Computed values

[DFT-r2SCAN] europium copper arsenide EuCuAs (space group P63/mmc, hexagonal): largest spin moment on one atom = 6.492 μB [experiment: ordered moment = 6.95 μB (hexagonal BeZrSi-type, for Eu, 1.5 K, powder neutron diffraction)]
[DFT-PBEsol] intermetallic Pt3In7 (space group Im-3m, cubic), Ag atom occupying an In lattice site (4-fold site), 1 of 28 replaced (remark: doubtful): substitution energy = 0.99 eV
[PET-OMat-S+D3(BJ) (machine-learned potential)] GaSe (space group P-6m2), sheet, 4 layers: cleavage energy = 0.32 J/m2
[DFT-r2SCAN] NaOH (space group Pbcm), Cd substituting for Na, 1 in 8: calculated widest gap near the Fermi level = 2.812 eV, calculated gap between filled and empty levels = 0.000 eV
[DFT-PBEsol] Ni2Cu5 (space group C2/m), (100) surface, 8.2 Å film: work function = 4.72 eV
[DFT-PBEsol] titanium digermanide (TiGe2), (001) film, ~11 Å thick, outermost Ti replaced by Mo: mean distance to the nearest neighbour = 2.579 Å, height between the outermost atoms = 9.048 Å, distance from a replaced site to the nearest atom of the rest of the film = 2.468 Å
[DFT-PBEsol] intermetallic TiNbRu4Al2 (11-20) surface (space group R-3m, rhombohedral), 8.6 Å thin film: mean distance to the nearest neighbour = 2.551 Å, distance between the film's outermost nuclei = 6.575 Å, shortest distance between two atoms = 2.500 Å
[DFT-PBEsol] perovskite barium metastannate: longitudinal speed of sound in a polycrystal = 6.274 km/s, transverse speed of sound in a polycrystal = 3.697 km/s, elastic Debye temperature = 505.8 K [experiment: longitudinal speed of sound = 6150 m/s (cubic, single crystal, 298 K, flux-grown), transverse speed of sound = 3333 m/s (cubic, single crystal, 298 K), Debye temperature = 522 K (polycrystal, 95% dense, from elastic constants, ultrasonic pulse-echo sound speeds)]